First-principles data

PBE0-1/3 predicts that In3Al2GaSb6 in P31m (+0.75% biaxial strain in the (0001) plane) has a cell volume per atom of 32 Å^3/atom.
PBEsol+D3(BJ) predicts that Cd3Hg3Se2Te4 in C222 has a cell volume per atom of 32 Å^3/atom.
In the lab, unstrained FeCo2Ga (Fm-3m) shows a volume of 11.80 Å³/atom (diffraction). optB86b-vdW predicts that L21 FeCo2Ga (+1.6% biaxial strain in the (001) plane) has a cell volume per atom of 12 Å^3/atom.
DFT (PBEsol) predicts that Fe2Co3Ge in P-3m1 has a cell volume per atom of 11 Å^3/atom.
DFT (PBEsol) gives Rb2CaMgAs2 in P-4m2 a cell volume per atom of 31 Å^3/atom.
In the lab, LuOBr (P4/nmm) shows a volume of 19.73 Å³/atom (293 K, diffraction). r2SCAN meta-GGA predicts that LuOBr in P4/nmm has a cell volume per atom of 20 Å^3/atom.
HSE06 hybrid DFT gives BaFe2PAs in I4mm (-1.5% uniaxial strain along [100]) a cell volume per atom of 18 Å^3/atom.
r²SCAN+rVV10 gives Sn3NO4F3 in R3 a cell volume per atom of 17 Å^3/atom.
PET-OMAD-S (machine-learned potential) gives Ga4P2BiSb in P-4m2 a cell volume per atom of 25 Å^3/atom.
HSE06 hybrid DFT gives Ga2AsSb in I-42d a cell volume per atom of 26 Å^3/atom.
PET-MAD-S 1.6 (machine-learned potential) predicts that Hg3STe2 in Cc has a cell volume per atom of 32 Å^3/atom.
DFT-LDA predicts that CaZn4S5 in I-4m2 has a cell volume per atom of 20 Å^3/atom.
MS-B86bl predicts that InGaPAs in R3m (-4.5% biaxial strain in the (0001) plane) has a cell volume per atom of 23 Å^3/atom.
DFT (PBEsol) gives AlInGa2N2As2 in Pm (+3% biaxial strain in the (001) plane) a cell volume per atom of 18 Å^3/atom.
In the lab, unstrained Mg2Si (Fm-3m) shows a volume of 21.22 Å³/atom (diffraction). HSE06 hybrid DFT gives Mg2Si in Fm-3m (-1% uniaxial strain along [111]) a cell volume per atom of 21 Å^3/atom.
r2SCAN meta-GGA predicts that Hf3CO2 in I4/mmm has a cell volume per atom of 12 Å^3/atom.